{"compound": "Al3GaPSb3", "space_group": "Amm2", "method": "DFT-PBEsol", "average volume per atom [Å³/atom]": 26.9}
{"compound": "Sb4S3Se3", "space_group": "Pmc2_1", "method": "MACE-MPA-0+D3(BJ) (machine-learned potential)", "average volume per atom [Å³/atom]": 25.5}
{"compound": "scandium niobium silicide ScNbSi2", "space_group": "Pmn2_1", "method": "PET-OMat-S (machine-learned potential)", "average volume per atom [Å³/atom]": 16.6}
{"compound": "Sn3Ge", "space_group": "C2/c", "method": "DFT-PBEsol", "average volume per atom [Å³/atom]": 24.8}
{"compound": "magnesium zinc selenide MgZnSe2", "space_group": "R3m", "method": "PBEsol+D3", "average volume per atom [Å³/atom]": 24.1}
{"compound": "In4SbP3", "space_group": "P-43m", "method": "DFT-PBE", "average volume per atom [Å³/atom]": 28.8}
{"compound": "niobium tungsten oxide NbWO4", "space_group": "Cmmm", "method": "DFT-PBEsol", "average volume per atom [Å³/atom]": 11.3}
{"compound": "AlIn2GaN4", "space_group": "P-42m", "method": "PBE+D3", "average volume per atom [Å³/atom]": 13.3}
{"compound": "Y4Hf2TiSnO14", "space_group": "C2/m", "method": "DFT-PBEsol", "average volume per atom [Å³/atom]": 12.5}
{"compound": "Cd2Zn4S3TeSe2", "space_group": "Cm", "method": "MACE-MPA-0 (machine-learned potential)", "average volume per atom [Å³/atom]": 24.7}
{"compound": "tungsten trioxide", "space_group": "P4/nmm", "method": "DFT-PBEsol", "average volume per atom [Å³/atom]": 13.9, "experimental value": "volume 13.83 Å³/atom (diffraction)"}
{"compound": "manganese cobalt germanide MnCoGe2", "space_group": "P6/mmm", "method": "DFT-PBEsol", "average volume per atom [Å³/atom]": 13.9}
{"compound": "wurtzite magnesium telluride", "method": "r²SCAN+D3(BJ)", "average volume per atom [Å³/atom]": 33.1, "experimental value": "volume 32.42 Å³/atom (diffraction)"}
{"compound": "intermetallic Fe2PtPd", "space_group": "Pmmm", "method": "DFT-PBEsol", "average volume per atom [Å³/atom]": 13.3}
{"compound": "sodium zinc sulfide Na6ZnS4", "space_group": "P6_3mc", "method": "PET-OMat-S (machine-learned potential)", "average volume per atom [Å³/atom]": 22.0}
{"compound": "yttrium scandium nitride YSc2N3", "space_group": "P-3m1", "method": "DFT-PBEsol", "average volume per atom [Å³/atom]": 12.2}
{"compound": "TaRuN", "space_group": "P4/nmm", "method": "DFT-PBE", "average volume per atom [Å³/atom]": 12.2}
{"compound": "rhenium chromium oxide ReCrO6", "space_group": "P4/mmm", "method": "DFT (r2SCAN)", "remark": "doubtful", "average volume per atom [Å³/atom]": 12.4}
{"compound": "sodium bismuth zirconium oxide NaBiZr2O6", "space_group": "C2/m", "method": "MACE-MPA-0 (machine-learned potential)", "average volume per atom [Å³/atom]": 17.8}
{"compound": "InAl3N4", "space_group": "P3m1", "method": "PET-MAD-S 1.6 (machine-learned potential)", "average volume per atom [Å³/atom]": 11.6}
{"compound": "Cs2SnCl2I4", "space_group": "I4/mmm", "method": "DFT-PBEsol", "average volume per atom [Å³/atom]": 39.8}
{"compound": "rutile vanadium dioxide", "space_group": "P4_2/mnm", "method": "DFT-PBEsol", "average volume per atom [Å³/atom]": 9.6, "experimental value": "volume 9.77 Å³/atom (diffraction)"}
{"compound": "K2ClI", "space_group": "P4/mmm", "method": "DFT-PBEsol", "average volume per atom [Å³/atom]": 37.6}
{"compound": "ZnCdGeSiO6", "space_group": "R3", "method": "DFT (r2SCAN)", "average volume per atom [Å³/atom]": 10.2}